Calculated properties

| Formula | Space group | Case | Functional | Remark | Result | lab value |
|---|---|---|---|---|---|---|
| BaCu2As2 | I4/mmm | (101) surface, 3.9 Å film | DFT-r2SCAN | doubtful | WF 4.53 eV | - |
| Li2AgCuH4O4 | P2 | Mg_Li center (site 2 of 2), 1 in 4 | MS2 | doubtful: it includes the strain energy of another functional's geometry | energy of substitution -0.16 eV | - |
| BC2N | P2221 | (110) surface, 10.2 Å film | DFT-PBE | - | computed Eg^dir 0.326 eV | - |
| half-Heusler PdScSb | F-43m | (110) surface plane, 4.4 Å film | SevenNet-0 (machine-learned potential) | - | surface energy per unit area 0.99 J m⁻² | - |
| AlNiCo | P3m1 | Ni_Co× center, 27-atom cell | DFT-PBEsol | - | mean outward NN displacement Δr around the defect 0.008 Å; maximum host-atom displacement Δr_max 0.014 Å | - |
| AgMgN | Pnma | (010) surface plane, 3.6 Å film | DFT-PBEsol | doubtful | density of states within about 0.2 eV of the Fermi energy 0.264 states/eV per atom | - |
| Bi2Sb4Te9 | P1 | Br_Te center (site 3 of 9), 1 in 18 | r2SCAN+rVV10 | - | computed largest gap near EF 0.220 eV; computed E_gap (HOMO-LUMO) 0.000 eV | - |
| monoclinic Ga2Se3 | - | - | PET-OMAD-S (machine-learned potential) | - | average volume per atom 24.3 A^3/atom | volume = 24.56 Å³/atom (diffraction) |
| Pd2Si | P31m | H_i× center, 27-atom cell | DFT-PBEsol | - | maximum host-atom displacement Δr_max 0.201 Å | - |
| Ag | - | film, in (0001) orientation,, about 7 Å thick | DFT-PBE | - | density of states within about 0.2 eV of the Fermi energy 0.279 states/eV per atom | - |
| InS | P63/mmc | sheet, 2 layers | PBE+D3(BJ) | - | average nearest-neighbor distance 2.536 Å; geometric thickness (center to center of the outermost atoms) 13.29 Å; mean interlayer distance 8.111 Å | - |
| fluorite-type CoSi2 | - | (110) surface plane, 3.8 Å film | DFT-r2SCAN | - | WF 4.84 eV | CoSi2 (Fm-3m): work function = 4.62 eV (polycrystal) |
| SnAl2CdSb4 | Cm | - | DFT-PBEsol | - | bulk modulus K 47 GPa | - |
| ordered GaTe0.5Se0.5 | R3m | isolated sheet, 2 layers | HSE06@PBE | - | computed band-gap energy 1.58 eV | GaTe0.5Se0.5 (alloy, monoclinic, C2/m): band gap = 1.8 eV (nanostructure, photoluminescence) |
| PbGeCTe | P3m1 | isolated sheet, 3 layers | rev-vdW-DF2 | doubtful | WF 4.32 eV | - |
| trigonal Te | P3221 | - | DFT (LDA) | - | lattice parameter a 4.285 Å; unit cell dimension c 5.935 Å; crystal density 6.736 g/cm³; average nearest-neighbor distance 2.910 Å; minimum interatomic distance 2.910 Å | a = 4.457, c = 5.927 Å (A8, hexagonal, 298 K), density = 6.24 g/cm³ (hexagonal (trigonal symmetry), 298 K) |
| TaN | - | film, in (11-20) orientation,, about 10 Å thick, with Mo for the outermost Ta | DFT-PBE | - | average nearest-neighbor distance 2.163 Å; geometric thickness (center to center of the outermost atoms) 8.533 Å; substituent–host NN distance in the slab 2.046 Å | - |
| Y2TaNbO8 | P2 | neutral O vacancy (site 4 of 4), 24-atom cell | DFT-PBE | - | maximum host-atom displacement Δr_max 0.233 Å | - |
| Re3MoS4Te4 | R3m | Al_Mo center, 1 in 4 | DFT-PBEsol | - | density of states within about 0.4 eV of the Fermi energy 0.329 states/eV per atom | - |
| GeSi2 | P-3m1 | F_i× center, 24-atom cell | DFT-PBEsol | - | maximum host-atom displacement Δr_max 0.273 Å | - |
| wurtzite MgTe | - | P_Te center, under -0.75% of biaxial strain in the (0001) plane, 5.56% P | HSE03 | - | computed largest gap near EF 2.715 eV; computed E_gap (HOMO-LUMO) 0.025 eV; total magnetization of the cell 1 μB; largest atomic spin magnetic moment 0.161 μB | undoped MgTe (β, wurtzite, P63mc): band gap = 3.49 eV (direct) |
| ordered MgS0.8Se0.2 | R3m | - | DFT-PBEsol | - | lattice parameter a 4.033 Å; unit cell dimension c 49.46 Å; crystal density 2.350 g/cm³; average nearest-neighbor distance 2.455 Å; minimum interatomic distance 2.446 Å | - |
| chalcopyrite MgSiN2 | - | (110) surface plane, 14.7 Å film | DFT-PBEsol | - | electron affinity (EA) 2.60 eV | - |
| ordered Bi2Se0.5S2.5 | Pm | isolated sheet, 1 layer | r2SCAN+D4 | doubtful | electron affinity (EA) 5.05 eV | - |